Computed values

hybrid DFT (HSE06) gives cubic nitrogen trifluoride (Fd3̄) a calculated band gap of 9.04 eV.
DD-RSH-CAM with spin-orbit coupling predicts that orthorhombic BeSiAs₂ (Pmc2₁) has a calculated band gap of 1.15 eV.
hybrid DFT (HSE06) gives orthorhombic PdPt₄S₅ (Cccm) a calculated band gap of 1.43 eV.
hybrid DFT (HSE06) predicts that NZP-type calcium titanium phosphate has a calculated band gap of 4.64 eV.
hybrid DFT (HSE06) predicts that monoclinic Y₂MgZrS₆ (P2₁/c) has a calculated band gap of 2.44 eV.
HSEsol predicts that monoclinic BaBiScHfS₆ (Pc) has a calculated band gap of 2.07 eV.
r2SCAN+rVV10 predicts that Tl2Pt3Sb2O12 (C2/m) has a calculated band gap of 0.91 eV.
DFT (r2SCAN) predicts that hexagonal La₂NbRh₃Be₁₂ (P6/mmm) has a calculated band gap of 0.00 eV.
hybrid DFT (HSE06) predicts that PdPtP4 (P21/c) has a calculated band gap of 0.71 eV.
hybrid DFT (HSE06) predicts that MnSiN2 (I-42d) has a calculated band gap of 3.44 eV. In experiments on MnSiN2 (Pna21), the band gap is 3.5 eV (powder, diffuse reflectance).
evGW0 gives tetragonal magnesium germanium nitride (I4̄2d) a calculated band gap of 4.61 eV. When MgGeN2 (Pna21) is measured, the band gap is 4.28 eV (film, optical transmittance).
hybrid DFT (HSE06) predicts that monoclinic Cd₃Sb₂O₈ (C2/m) has a calculated band gap of 2.54 eV.
DFT (r2SCAN) predicts that ScInTe2 (R-3m) has a calculated band gap of 0.00 eV.
HSE06 with spin-orbit coupling predicts that trigonal Mg₂SnAs₂ (P3̄m1) has a calculated band gap of 0.33 eV.
hybrid DFT (HSE06) gives tetragonal CuBe₆AlSe₈ (P4̄2m) a calculated band gap of 3.05 eV.
DFT (r2SCAN) predicts that tetragonal MnCu₃ (I4/mmm) has a calculated band gap of 0.00 eV.
GW (G0W0 from r2SCAN) predicts that TlReO4 (I41/a) (start: r²SCAN) has a calculated band gap of 5.06 eV.
hybrid DFT (HSE06) predicts that tetragonal LiHg₂InTe₄ (I4̄) has a calculated band gap of 1.15 eV.
DD-r2SCANH with spin-orbit coupling gives Ba2Zn2BrF7 (P21/m) a calculated band gap of 7.41 eV.
r2SCAN+rVV10 predicts that distorted-rutile niobium dioxide (I4₁/a) has a calculated band gap of 0.69 eV. As measured, it has a band gap of 0.88 eV.
hybrid DFT (HSE06) predicts that rhombohedral BiZnO₃ (R3) has a calculated band gap of 1.47 eV.
hybrid DFT (HSE06) predicts that rhombohedral Cs₂Ba₄Zn₅Sn₂₉ (R3) has a calculated band gap of 0.45 eV.
DFT (r2SCAN) predicts that tetragonal HfTaC₂ (I4₁/amd) has a calculated band gap of 0.00 eV.
G0W0 with spin-orbit coupling gives tetragonal strontium molybdate a calculated band gap of 6.22 eV.